{"compound": "HfTi3Ge4Si4", "space_group": "C2", "method": "PET-OMat-S (machine-learned potential)", "Voigt–Reuss–Hill shear modulus [GPa]": 86.33, "aggregate Young's modulus Y (VRH) [GPa]": 209.3, "νH": 0.212, "vL (polycrystal) [km s⁻¹]": 6.082, "polycrystalline transverse sound velocity [km s⁻¹]": 3.675, "elastic Debye temperature θD [K]": 483.1}
{"compound": "Hf6BiSb", "space_group": "#187", "method": "SevenNet-l3i5 (machine-learned potential)", "Voigt–Reuss–Hill shear modulus [GPa]": 15.17, "aggregate Young's modulus Y (VRH) [GPa]": 43.53, "single-crystal elastic constant C11 [GPa]": 125.5, "single-crystal elastic constant C12 [GPa]": 103.8, "single-crystal elastic constant C13 [GPa]": 92.56, "single-crystal elastic constant C33 [GPa]": 186.7}
{"compound": "MnGeS2", "space_group": "C2/m", "method": "PET-OMat-S (machine-learned potential)", "Voigt–Reuss–Hill shear modulus [GPa]": 35.99, "aggregate Young's modulus Y (VRH) [GPa]": 90.53, "Γ-point frequency of the computational cell's topmost phonon branch [cm^-1]": 274.4, "νH": 0.258, "vL (polycrystal) [km s⁻¹]": 5.081, "polycrystalline transverse sound velocity [km s⁻¹]": 2.902}
{"compound": "rock salt LiH", "method": "PBEsol", "Voigt–Reuss–Hill shear modulus [GPa]": 44.80, "aggregate Young's modulus Y (VRH) [GPa]": 95.77, "single-crystal elastic constant C11 [GPa]": 90.32, "single-crystal elastic constant C12 [GPa]": 10.36, "single-crystal elastic constant C44 [GPa]": 48.34, "measured": "shear modulus 36 GPa (isotropic average of measured elastic constants), Young's modulus 76 GPa (polycrystal, 298 K, 7Li isotope, ultrasound), C11 67.2 GPa (B1, single crystal, 298 K), C12 14.85 GPa (single crystal, 298 K, natural Li isotopes, adiabatic), C44 46.37 GPa (single crystal, 298 K, 7Li isotope, adiabatic)"}
{"compound": "defect chalcopyrite CdGa2Se4", "space_group": "#82", "method": "PBEsol", "Voigt–Reuss–Hill shear modulus [GPa]": 20.35, "aggregate Young's modulus Y (VRH) [GPa]": 51.50, "single-crystal elastic constant C11 [GPa]": 53.18, "single-crystal elastic constant C12 [GPa]": 23.42, "single-crystal elastic constant C13 [GPa]": 30.77}
{"compound": "BaCaHf2O6", "space_group": "#123", "method": "SevenNet-0 (machine-learned potential)", "Voigt–Reuss–Hill shear modulus [GPa]": 89.11, "aggregate Young's modulus Y (VRH) [GPa]": 226.4, "single-crystal elastic constant C11 [GPa]": 324.8, "single-crystal elastic constant C12 [GPa]": 90.60, "single-crystal elastic constant C13 [GPa]": 82.46, "single-crystal elastic constant C33 [GPa]": 319.8}
{"compound": "MgCdS2", "space_group": "I-42d", "method": "MACE-MPA-0 (machine-learned potential)", "Voigt–Reuss–Hill shear modulus [GPa]": 16.43, "aggregate Young's modulus Y (VRH) [GPa]": 44.68, "single-crystal elastic constant C11 [GPa]": 63.60, "single-crystal elastic constant C12 [GPa]": 47.79, "single-crystal elastic constant C13 [GPa]": 47.63, "single-crystal elastic constant C33 [GPa]": 64.23}
{"compound": "In4Ga4SSe7", "space_group": "#6", "method": "PET-MAD-S 1.6+D3(BJ) (machine-learned potential)", "Voigt–Reuss–Hill shear modulus [GPa]": 18.18, "aggregate Young's modulus Y (VRH) [GPa]": 45.80, "νH": 0.259}
{"compound": "Ba4SrO5", "space_group": "#139", "method": "rigid-ion Morse (force field)", "Voigt–Reuss–Hill shear modulus [GPa]": 30.66, "aggregate Young's modulus Y (VRH) [GPa]": 78.48, "single-crystal elastic constant C11 [GPa]": 97.84, "single-crystal elastic constant C12 [GPa]": 60.81, "single-crystal elastic constant C13 [GPa]": 18.79, "single-crystal elastic constant C33 [GPa]": 142.6}
{"compound": "InGaSb2", "space_group": "#46", "method": "PET-MAD-S 1.6 (machine-learned potential)", "Voigt–Reuss–Hill shear modulus [GPa]": 23.69, "aggregate Young's modulus Y (VRH) [GPa]": 60.28, "Γ-point frequency of the computational cell's topmost phonon branch [cm^-1]": 203.7, "total energy with respect to the R3m-ordered phase [meV/atom]": -2.327, "νH": 0.272, "Vickers hardness HV from an empirical formula [GPa]": 3.577}
{"compound": "Fe4Co3Ni", "space_group": "#25", "method": "EAM (force field)", "Voigt–Reuss–Hill shear modulus [GPa]": 39.33, "aggregate Young's modulus Y (VRH) [GPa]": 108.3}
{"compound": "SrCdAsF", "space_group": "#129", "method": "SevenNet-l3i5 (machine-learned potential)", "Voigt–Reuss–Hill shear modulus [GPa]": 21.53, "aggregate Young's modulus Y (VRH) [GPa]": 55.57, "single-crystal elastic constant C11 [GPa]": 92.38, "single-crystal elastic constant C12 [GPa]": 30.15, "single-crystal elastic constant C13 [GPa]": 26.44, "single-crystal elastic constant C33 [GPa]": 58.02}